Calculated properties

## cinnabar-type HgTe, (0001) biaxial strain, ε = +1%
GW (G₀W₀@PBE) results
calculated smallest direct gap: 1.344 eV
observed: unstrained HgTe (zincblende, F-43m): band gap = 0.0 eV (298 K, zero-gap, direct)

## intermetallic Pt$_{6}$AgIn [P4/mmm, No. 123], (110) biaxial strain, ε = +2%
PBEsol results
volume: 15.9 Å³/atom

## MgSr$_{2}$BaGe$_{2}$O$_{8}$ [P-3m1, No. 164], (0001) biaxial strain, ε = -4.5%
PBE results
volume: 13.3 Å³/atom

## silver lithium scandium chloride Ag$_{2}$LiScCl$_{6}$ [Fm-3m, No. 225], at 3 GPa
TASK results
hole mass (harmonic mean over directions): 1.272 m_e

## SnSi$_{2}$O$_{6}$ [C222, No. 21]
HSE03 results
calculated smallest direct gap: 4.870 eV

## niobium molybdenum sulfide NbMoS$_{4}$ [P-6m2, No. 187]
PBEsol results
density of states within about 0.2 eV of the Fermi level: 0.428 states/eV per atom

## cadmium tin oxide CdSnO$_{3}$ [R32, No. 155], uniaxially strained by +1.5% along [1-100]
HSE06@PBE results
calculated band gap: 2.01 eV
observed: unstrained CdSnO3 (Pnma): optical gap = 3.0 eV (at an unstated temperature)

## K$_{3}$PBr$_{6}$ [Fm-3m, No. 225]
vdW-DF-cx results
hole mass (harmonic mean over directions): 1.277 m_e

## ordered Ge$_{0.7}$Si$_{0.3}$ [R3m, No. 160], +3% biaxial strain in (0001), no Poisson relaxation
PET-MAD-S 1.6 (machine-learned potential) results
energy relative to the unstrained cell: 20.20 meV/atom
mean in-plane stress, positive in tension: 4.597 GPa

## InYO3 [P3m1]
mBJ results
remark: doubtful
hole mass (harmonic mean over directions): 1.436 m_e

## PbCd4Se5 [Imm2]
LDA results
energy of formation: -0.46 eV/atom

## NiPd [Pm-3m], at 1.5 GPa
PBEsol+SOC results
calculated band gap: 0.00 eV